Calculated properties

Crystal; Symmetry; System; Theory; Remark; Result; experiment
SrNiSi; P4/nmm, #129; -0.5% biaxial strain in the (001) plane; CHGNet 0.3.0 (machine-learned potential); doubtful: it relaxed to a cell whose proportions differ from the given one's by over 8%; "energy relative to the unstrained structure 0.154 meV/atom; average in-plane stress (tensile positive) -0.209 GPa"; -
Mg2Ge; P4/nmm; -; PBEsol; -; "e-ph resistivity at 300 K (I ∥ ab) 25.39 micro-ohm cm; c-axis electron-phonon resistivity at 300 K 63.16 micro-ohm cm; dimensionless electron–phonon coupling λ_el-ph 0.558; average distance an electron travels between collisions at 300 K 6.330 nm"; -
WPd3; P63/mmc, #194; -; HSE06; without LO-TO splitting; highest phonon wavenumber at q = 0 (without LO–TO splitting) 241 cm^-1; -
CrB-type scandium monosilicide; Cmcm, #63; -; LDA; -; min. optical phonon freq. at Γ (imag. as negative) 190.0 cm^-1; -
L12 FePt3; Pm-3m; +3% uniaxial strain along [110], other dimensions held; mBEEF; not the ground state; magnetization M 1.12 μB/atom; unstrained FePt3 (disordered fcc, Fm-3m): saturation moment per atom 1 μB (disordered by cold working, low temperature)
palladium diselenide; Pbca, #61; +2% uniaxial strain along [100], other dimensions held; optB86b-vdW; -; calculated energy gap 0.00 eV; unstrained PdSe2 (layered pentagonal, Pbca): band gap 0.5 eV (optical transmission and reflection)
GaBP2; P-4m2; +0.5% uniaxial strain along [001]; r²SCAN; -; average Poisson strain -0.123 %; -
CaAgBi; F-43m, #216; -; PBEsol; -; bulk modulus B 51 GPa; -
CoPdCu2N; P4/mmm, #123; -4.5% biaxial strain in the (001) plane, other dimensions held; PBEsol; doubtful; "electronic density of states near the Fermi level (within about 0.2 eV) 0.652 states/eV per atom; energy relative to the unstrained structure 71.10 meV/atom"; -
Rb2PtSe2; Immm, #71; +3.6% biaxial strain in the (100) plane, other dimensions held; HSE06; without LO-TO splitting; highest phonon wavenumber at q = 0 (without LO–TO splitting) 215 cm^-1; -
CaAuGaAl2; I4mm, #107; -; PBEsol; -; bulk modulus B 80 GPa; -
CdZn3Te4; P-4m2; +0.8% biaxial strain in the (001) plane; PBEsol; without LO-TO splitting; highest phonon wavenumber at q = 0 (without LO–TO splitting) 189 cm^-1; -
ScInBiO2; I4mm, #107; -2.4% biaxial strain in the (001) plane; MACE-MPA-0 (machine-learned potential); -; V/N 18.2 Å³ per atom; -
Pd3PtS8; P-3m1, #164; -; SCAN+rVV10; -; excess enthalpy over a mechanical mixture of P-3m1 PdS2 and P-3m1 PtS2 0.152 meV/atom; -
η-AuSn4; Ccce, #68; +0.8% biaxial strain in the (010) plane; r2SCAN-L; -; calculated energy gap 0.00 eV; -
Nb4Co3Ir5; P2/m, #10; -; HSE12s; -; calculated energy gap 0.00 eV; -
CrFe2GaC; P4/mmm, #123; -; r²SCAN; -; "length of lattice vector a 3.795 Å; unit-cell edge length c 3.975 Å; crystallographic density D_x 7.118 g/cm^3; mean nearest-neighbor separation 2.073 Å; mean interatomic distance between iron and its 2 nearest neighbouring atoms 1.898 Å"; -
HgGaBr4; P-1, #2; -; PET-MAD-S 1.6+D3(BJ) (machine-learned potential); -; V/N 31.2 Å³ per atom; -
manganese disulfide; Pa-3, #205; -; r²SCAN; without LO-TO splitting; highest phonon wavenumber at q = 0 (without LO–TO splitting) 376 cm^-1; MnS2 (pyrite, Pa-3): highest zone-centre phonon 480 cm⁻¹ (powder, Raman scattering in diamond anvil cell)
SnPbGe4S2Te4; Cm; +3% biaxial strain in the (001) plane; PET-OMAD-S (machine-learned potential); -; min. optical phonon freq. at Γ (imag. as negative) 42.03 cm^-1; -
B2NP; Pmc21, #26; +1.2% biaxial strain in the (001) plane; PBEsol; -; "energy relative to the unstrained structure 4.566 meV/atom; average in-plane stress (tensile positive) 7.178 GPa"; -
Ta2NbTiN4; Pmm2, #25; on the lattice of Ta2NbVN4; r²SCAN; -; electronic density of states near the Fermi level (within about 0.2 eV) 0.436 states/eV per atom; -
CrB3; R-3m, #166; -; r²SCAN; doubtful: the average over energy may be far from the value at the Fermi level itself, and can even change the other way; electronic density of states near the Fermi level (within about 0.2 eV) 0.162 states/eV per atom; -
LiZnPO4; I-4; -0.5% uniaxial strain along [100]; r²SCAN; -; V/N 11.8 Å³ per atom; unstrained LiZnPO4 (Cc): volume 12.02 Å³/atom (diffraction)